Simulation summary

Q: What does MACE-MPA-0 (machine-learned potential) give for SnBa2O4 [Fddd, No. 70]?
A: The mean atomic volume is 21.0 A^3/atom.
In experiments on SnBa2O4 (I4/mmm), the volume is 16.17 Å³/atom (diffraction).

Q: What does PBEsol give for HgZn2Te3 [Imm2]?
A: The mean atomic volume is 30.0 A^3/atom.

Q: What does PET-MAD-S 1.6 (machine-learned potential) give for Ga2Na2SeTe3 [Fmm2, No. 42]?
A: The mean atomic volume is 27.6 A^3/atom.

Task: estimate the rVV10 result for C4H12F4O2Se2Sn2 [P-1, No. 2] (4 GPa).
Answer: mean atomic volume 10.1 A^3/atom

Task: estimate the PBEsol result for Nb2Hf3C4 [C2/m, No. 12].
Answer: mean atomic volume 13.0 A^3/atom

Q: What does PBEsol give for Al4AuNiSr2 [Amm2, No. 38] (biaxially strained by -1% in the (001) plane)?
A: The mean atomic volume is 21.2 A^3/atom.

Q: What does MACE-MPA-0 (machine-learned potential) give for Al3Rh5 [Cmmm, No. 65] (biaxially strained by -0.5% in the (001) plane)?
A: The mean atomic volume is 13.8 A^3/atom.

Q: What does PBEsol give for Cd4Pb6Se4TeS5 [Pm, No. 6] ([100] axis strained uniaxially by -3%)?
A: The mean atomic volume is 24.7 A^3/atom.

Q: What does PBEsol give for GaNiCr4C2 [P-6m2, No. 187]?
A: The mean atomic volume is 10.4 A^3/atom.

Q: What does HSE06 give for AlFeNbMg [F-43m, No. 216]?
A: The mean atomic volume is 14.1 A^3/atom.

Task: estimate the PET-MAD-S 1.6 (machine-learned potential) result for BiHgSrNa [F-43m, No. 216] (biaxially strained by -1.5% in the (001) plane).
Answer: mean atomic volume 30.6 A^3/atom

Task: estimate the r2SCAN result for Cd6K3Rb3AsP5 [P31m, No. 157].
Answer: mean atomic volume 29.2 A^3/atom

Task: estimate the HSE06 result for Ti2Si [I4/mcm, No. 140].
Answer: mean atomic volume 15.3 A^3/atom

Q: What does MACE-MPA-0 (machine-learned potential) give for Pd2Co3Si5 [C2/m, No. 12]?
A: The mean atomic volume is 12.7 A^3/atom.

Q: What does SevenNet-0 (machine-learned potential) give for Bi2Se3 [Pccn, No. 56]?
A: The mean atomic volume is 32.5 A^3/atom.
When Bi2Se3 (R-3m) is measured, the volume is 28.38 Å³/atom (diffraction).

Q: What does LDA+U give for CrF6 [R-3, No. 148] (2 GPa)?
A: The mean atomic volume is 10.3 A^3/atom.